Calculated properties

compound; space group; case; functional; remark; result; measured
SnHf₃H; Pm-3m; -; PBEsol; -; volume per atom 16.9 Å3/atom; -
LiCuPt₂; Fm-3m; -; HSE06; -; calculated band-gap energy 0.00 eV; -
MoCuO₄-III; -; biaxially strained by -3% in the (010) plane; HSE06; not the ground state; volume per atom 11.1 Å3/atom; unstrained MoCuO4 (P-1): volume 11.13 Å³/atom (diffraction)
Ga₃Ni₃Ru₂FeMn₃; Imm2; -; optB88-vdW; -; "D(E) averaged from about 0.4 eV below to about 0.4 eV above EF 0.695 states/eV per atom; degree of spin polarisation around EF 47.07 %; largest single-site spin moment (m_max) 2.980 Bohr magnetons"; -
Ru₃AlTa; Cmcm; -; r2SCAN; -; formation energy from the elements -0.47 eV atom⁻¹; -
SnNi₅; Cmmm; -; MACE-MPA-0 (machine-learned potential); -; volume per atom 12.3 Å3/atom; -
HfYB₄; P6/mmm; -; HSE06; without LO-TO splitting; highest phonon wavenumber at q = 0 (without LO–TO splitting) 786 1/cm; -
Sn₃PO₄F₃; R3; -; PBEsol; doubtful; length of lattice vector a 11.89 angstrom; a = 11.87, c = 4.69 Å (diffraction)
ordered W₀.₇₅Mo₀.₂₅S₀.₇₅Se₁.₂₅; P3m1; (0001) in-plane biaxial strain of +2%, no out-of-plane cell relaxation; OFR2; -; calculated direct band gap 0.771 eV; -
Cr₂Ta₃; R-3m; -; r2SCAN; -; D(E) averaged from about 0.2 eV below to about 0.2 eV above EF 0.790 states/eV per atom; -
Sc4PdAg; Cmmm; -; HSE06; -; wavenumber of the lowest-lying optical phonon at the Brillouin zone centre (negative if imaginary) 48.14 1/cm; -
ordered Cd₀.₅Hg₀.₂₅Zn₀.₂₅S₀.₇₅Se₀.₂₅; Pm; -; LDA; -; calculated band-gap energy 0.47 eV; -
LuRbO₂; P6₃/mmc; -; r2SCAN; -; εs 13.8; -
Hf₄C₂SbP; P-6m2; -; r2SCAN; -; formation energy from the elements -1.06 eV atom⁻¹; -
Mo₃TaTi₂; Cmmm; +2% uniaxial deformation along [100], cell otherwise fixed; HSE06; -; wavenumber of the lowest-lying optical phonon at the Brillouin zone centre (negative if imaginary) 107.7 1/cm; -
ZrCdIn2; P4/mmm; -; r2SCAN; doubtful; mean Fermi velocity ⟨vF⟩ 7.519 10⁵ m/s; -